Calculated properties

HSE06@PBE run on WMoS3Se (P3m1), neutral Mo antisite on the W site, 24-atom host supercell finished: theoretical largest energy gap near the Fermi level = 1.235 eV, theoretical E_gap (HOMO-LUMO) = 1.235 eV
PBEsol run on Ge7Si5 (P3m1) finished: theoretical largest energy gap near the Fermi level = 0.360 eV, theoretical E_gap (HOMO-LUMO) = 0.360 eV
r2SCAN+rVV10 run on WMoTe4 (P-6m2), under +1% of biaxial strain in the (0001) plane finished: theoretical largest energy gap near the Fermi level = 0.814 eV, theoretical E_gap (HOMO-LUMO) = 0.814 eV
B3LYP run on Al2AsSb (P1), Se substituting for As (site 3 of 3), 1 in 6 finished: theoretical largest energy gap near the Fermi level = 0.726 eV, theoretical E_gap (HOMO-LUMO) = 0.000 eV
r2SCAN run on InGa2Al3Te6, sheet finished: theoretical largest energy gap near the Fermi level = 2.063 eV, theoretical E_gap (HOMO-LUMO) = 2.063 eV
PBEsol run on MnSe (R-3m) finished: theoretical largest energy gap near the Fermi level = 0.289 eV, theoretical E_gap (HOMO-LUMO) = 0.289 eV [measured: MnSe (NaCl type, Fm-3m): band gap = 2.5 eV]
PBE run on Ga3AlAs4 (Pm) finished: theoretical largest energy gap near the Fermi level = 0.578 eV, theoretical E_gap (HOMO-LUMO) = 0.578 eV [measured: Ga0.75Al0.25As (alloy, F-43m): band gap = 1.81 eV (film, 300 K, direct, reflectivity)]
HSE06@PBE run on Li8HfO6 (R-3), N substituting for O, 8.33% N finished: theoretical largest energy gap near the Fermi level = 3.769 eV, theoretical E_gap (HOMO-LUMO) = 2.144 eV, cell spin magnetic moment = 1 Bohr magnetons, maximum spin magnetic moment on a single atom = 0.260 Bohr magnetons
r2SCAN run on Hf3ZrO8 (Pmm2), neutral Li at an interstitial site, 24-atom host supercell (remark: doubtful) finished: theoretical largest energy gap near the Fermi level = 4.186 eV
vdW-DF-cx run on Zn2STe (P3m1), neutral Zn vacancy defect (next to 3 S and 1 Te), 36-atom host supercell finished: theoretical largest energy gap near the Fermi level = 0.953 eV, theoretical E_gap (HOMO-LUMO) = 0.000 eV [measured: undoped ZnS0.5Te0.5 (alloy): band gap = 2.36 eV]
LDA+U run on α-AlF3 (R-3c) finished: theoretical largest energy gap near the Fermi level = 7.608 eV, theoretical E_gap (HOMO-LUMO) = 7.608 eV [measured: band gap = 11.0 eV (approximate value)]
PBEsol+D3(BJ) run on Ba3CaH8 (Pm-3m), neutral H vacancy defect, 48-atom host supercell finished: theoretical largest energy gap near the Fermi level = 0.583 eV, theoretical E_gap (HOMO-LUMO) = 0.000 eV
PBEsol run on In5P4Sb (I-4), neutral In vacancy defect (next to 4 P), 30-atom host supercell finished: theoretical largest energy gap near the Fermi level = 0.406 eV, theoretical E_gap (HOMO-LUMO) = 0.000 eV
LDA run on InGaSe2, Pb-on-In substitution in a sheet, 1 out of 9 finished: theoretical largest energy gap near the Fermi level = 0.896 eV, theoretical E_gap (HOMO-LUMO) = 0.000 eV
PBE0@PBE run on Ga3PAs2 (P3m1), Bi-on-As substitution (site 1 of 2), +0.5% (0001) biaxial strain ({111} of the parent cubic lattice), 5.56% Bi-doped (remark: doubtful: differences from other cells or methods may come from unequal k-meshes, smearings or other settings) finished: theoretical largest energy gap near the Fermi level = 1.889 eV, theoretical E_gap (HOMO-LUMO) = 1.889 eV
rev-vdW-DF2 run on ZrSSe (C2/m) finished: theoretical largest energy gap near the Fermi level = 0.359 eV, theoretical E_gap (HOMO-LUMO) = 0.359 eV [measured: ZrSSe (alloy, P-3m1): band gap = 1.32 eV (optical absorption)]